Task: estimate the DFT-LDA result for a sheet of Sc2Ge2S5 [P-3m1] (2 layers).
Answer: computed direct band gap 0.911 eV

Task: estimate the HSE06@PBE result for the (11-20) surface of trigonal CdMgSSe [P3m1] (8.3 Å film).
Answer: computed direct band gap 3.257 eV

Q: What does HSEsol give for a 2D form of rhombohedral SnSb2Te4 [R-3m] (2 layers)?
A: The computed direct band gap is 0.520 eV.

Q: What does HSE06@PBE give for a 2D form of trigonal Hf3ZrSe8 [P-3m1] (2 layers)?
A: The computed direct band gap is 1.151 eV.

Q: What does HSE06@PBE give for the (001) surface of cotunnite HfO2 (13.0 Å film)?
A: The computed direct band gap is 5.703 eV.
Measurements on bulk HfO2 (phase not stated) find a smallest direct gap of 5.9 eV.

Task: estimate the PBE+D3 result for the (001) surface of CsGaS2-mC16 [C2/c] (5.5 Å film).
Answer: computed direct band gap 2.893 eV

Task: estimate the PBE+D4 result for the (110) surface of zinc-blende GaP [F-43m] (7.7 Å film).
Answer: computed direct band gap 1.917 eV
In the lab, bulk GaP (F-43m) shows a smallest direct gap of 2.78 eV (E0 end point of the alloy series).

Q: What does vdW-DF-cx give for 3R-WS2 [R3m]?
A: The computed direct band gap is 1.962 eV.
When WS2 (R3m) is measured, the smallest direct gap is 2.06 eV (3R, 77 K, A exciton transition energy, exciton binding not added).

Q: What does HSE06@PBE give for the (110) surface of zinc-blende BP [F-43m] (6.4 Å film)?
A: The computed direct band gap is 2.337 eV.
Experimentally, BP (F-43m) has a smallest direct gap of 4.25 eV (film, photo- and electroreflectance).

Q: What does HSE give for the (110) surface of diamond cubic Si (13.6 Å film, hydrogen-capped)?
A: The computed direct band gap is 1.580 eV.
In experiments on bulk Si (diamond, Fd-3m), the smallest direct gap is 3.4 eV (approximate).

Q: What does HSE06@PBE give for cubic Cs2PtI6 [Fm-3m]?
A: The computed direct band gap is 1.303 eV.
When it is measured, the optical gap is 1.3 eV (powder, UV-vis-NIR with integrating sphere).

Q: What does HSE06@PBE give for GaAlSb2 [P3m1]?
A: The computed direct band gap is 0.756 eV.

Q: What does PBE+D3(BJ) give for a 2D form of γ-InSe [R3m] (2 layers)?
A: The computed direct band gap is 1.105 eV.
When bulk InSe (rhombohedral, R3m) is measured, the smallest direct gap is 1.35 eV.

Task: estimate the HSE06@PBE result for the (11-20) surface of trigonal Ga2PAs [P3m1] (5.9 Å film).
Answer: computed direct band gap 2.107 eV
Experimentally, GaP0.5As0.5 (alloy, F-43m) has a smallest direct gap of 2.04 eV (polycrystal, 1e+17 carriers per cm³, 300 K, electroreflectance).

Task: estimate the SCAN result for monoclinic In4AlP2As3 [C2].
Answer: computed direct band gap 0.838 eV

Task: estimate the HSE result for a 2D form of orthorhombic MoSeTe [Pnma] (2 layers).
Answer: computed direct band gap 1.657 eV